(112̄0) Ca₂Cu₂PAs surface in P6̄m2, slab thickness = 4.1 Å by optB86b-vdW → VBM depth below vacuum 4.0 eV
(112̄0) Sc₂CS surface in P6₃/mmc, slab thickness = 3.4 Å by r2SCAN meta-GGA → VBM depth below vacuum 4.4 eV
Zr₂Sn₃S₇Se₃ in Cm, ultrathin sheet, 2-layer slab by TM → VBM depth below vacuum 6.3 eV
(100) Li₅CuO₄ surface in P1̄, slab thickness = 6.6 Å by HISS → VBM depth below vacuum 5.9 eV
Ca2ZrSnS6 in P21/c, (010) surface, 3.5 Å film by r2SCAN meta-GGA → VBM depth below vacuum 5.6 eV
(100) Cu₂SnS₃ surface in Cmc2₁, slab thickness = 11.4 Å by MS1 → VBM depth below vacuum 4.9 eV; vs experimental value: Cu2SnS3 (Cc): ionisation energy = 5.18 eV (powder, photoemission yield spectroscopy)
HfTeSe4, sheet by HSE06 hybrid DFT → VBM depth below vacuum 6.0 eV
V₂CdBr₆, ultrathin sheet by DFT-LDA → VBM depth below vacuum 4.8 eV
Li2Ba2SbBi in P-6m2, (11-20) surface, 9.8 Å film by HSE06 hybrid DFT → VBM depth below vacuum 3.4 eV
(112̄0) GaAl₃As₂Sb₂ surface in P3m1, slab thickness = 10.4 Å by DFT (PBEsol) → VBM depth below vacuum 5.0 eV
(010) Sc₂S₃ surface in C2/c, slab thickness = 21.7 Å by WC → VBM depth below vacuum 5.6 eV
Hf2ZrS4Se2, sheet by DFT (PBEsol) → VBM depth below vacuum 6.0 eV
CaBiBS4 in C2/m, sheet, 2 layers by r2SCAN+D3(BJ) → VBM depth below vacuum 6.2 eV
In2Ga2N3As in P3m1, (11-20) surface, 5.3 Å film by DFT (PBEsol) → VBM depth below vacuum 5.1 eV
(001) YAgSe₂ surface in P2₁2₁2₁, slab thickness = 13.6 Å by HSE06 hybrid DFT → VBM depth below vacuum 6.5 eV
Cu2ZrS3, sheet by r2SCAN meta-GGA → VBM depth below vacuum 5.5 eV
(001) Ca₂GeS₄ surface in Fddd, slab thickness = 11.3 Å by HISS+SOC → VBM depth below vacuum 7.2 eV
(100) CsNaTe surface in P4/nmm, slab thickness = 7.9 Å by DFT-LDA → VBM depth below vacuum 4.0 eV
HCdOF, film with its surfaces parallel to the (010) planes, ~11 Å thick, indexed on the ordered crystal's axes, outermost F replaced by Cl by N12-SX → VBM depth below vacuum 8.1 eV
(001) Ba₂MgO₃ surface in C2/c, slab thickness = 6.2 Å by SG4 → VBM depth below vacuum 4.0 eV
ZnBi2O4 in C2/m, (010) surface, 3.4 Å film by BEEF-vdW → VBM depth below vacuum 5.9 eV
In2Ga3As2Sb3 in Imm2, (100) surface, 8.6 Å film by HISS → VBM depth below vacuum 5.1 eV
Mg3Hg2Se5 in I-4m2, (100) surface, 8.5 Å film by HSE06 hybrid DFT → VBM depth below vacuum 6.1 eV
YAlO3, (010) film, about 11 Å thick (on the ordered crystal's own axes), with S for the outermost O by vdW-DF3-opt1 → VBM depth below vacuum 6.5 eV